DFT-r2SCAN gives B2 FeSi a mean atomic volume of 10.1 A^3/atom.
DFT-r2SCAN gives FeMnTe2 (space group P-4m2, no. 115) a magnetic moment of 0.00 μB/atom.
DFT-r2SCAN predicts that β-HV2 (space group C2/m, no. 12) has a mean atomic volume of 9.5 A^3/atom.
DFT-r2SCAN gives CdSeO4 (space group Cmcm) a mass density of 4.94 g cm⁻³, an energy relative to the most stable decomposition products of -34 meV per atom and an atomization energy per atom of 3.49 eV per atom.
r²SCAN+rVV10 gives BF3H4Mg2 (space group R-3, no. 148) (orbitals: B F H Mg) a monolayer CBM Mg(s) fraction of 74 %.
DFT-PBE predicts that BrCuHf2 (space group P4/nmm, no. 129) has an enthalpy of formation of -0.34 eV per atom.
DFT-r2SCAN predicts that HfNbOs2 (space group Fm-3m) has an enthalpy of formation of -0.44 eV per atom.
DFT-r2SCAN gives Hf2Ni (space group I4/mcm, no. 140) a shear elastic modulus of 24 GPa and an elastic modulus of 67 GPa.
r²SCAN+rVV10 gives ordered Hg0.8Cd0.2O (space group C2, no. 5) an enthalpy of formation of -0.62 eV per atom.
DFT-HSE06 predicts that EuF4Zn (space group I4_1/a, no. 88) has an electronic band gap at the HSE06 level of 1.43 eV.
In the lab, Mn0.5V0.5Te (alloy, NiAs type, P63/mmc) shows an ordered moment of 4.8 μB (for Mn, saturation moment per Mn ion, neutron diffraction). DFT-r2SCAN gives MnTe2V (space group P-3m1, no. 164) a site magnetic moment (max.) of 4.40 μB, a spontaneous magnetization of 0.00 T and an energy gain of the FM state over the most stable alternative spin configuration of -99 meV per magnetic atom.
DFT-r2SCAN predicts that Fe2KO4 (space group R-3, no. 148) has an enthalpy of formation of -1.59 eV per atom.
DFT-r2SCAN predicts that cubic perovskite BaMoO3 has a compression modulus of 184 GPa.
In the lab, BiMnO3 (perovskite) shows a density of 8.43 g/cm³ (from unit-cell volume). DFT-r2SCAN predicts that BiMnO3 (space group R3c, no. 161) has a mass density of 8.44 g cm⁻³, an energy relative to the most stable decomposition products of 36 meV per atom, an atomization energy per atom of 4.48 eV per atom and a D(EF) of 0.13 per eV per atom.
Experiment gives BiCl3 (Pna21) a volume of 27.58 Å³/atom (diffraction). r²SCAN+D4 gives BiCl3 (space group R-3, no. 148) a mean atomic volume of 31.7 A^3/atom.
Experiment gives CdSb (Pbca) a volume of 28.46 Å³/atom (diffraction). r²SCAN+rVV10 gives CdSb (space group Pbca, no. 61) a mean atomic volume of 28.8 A^3/atom.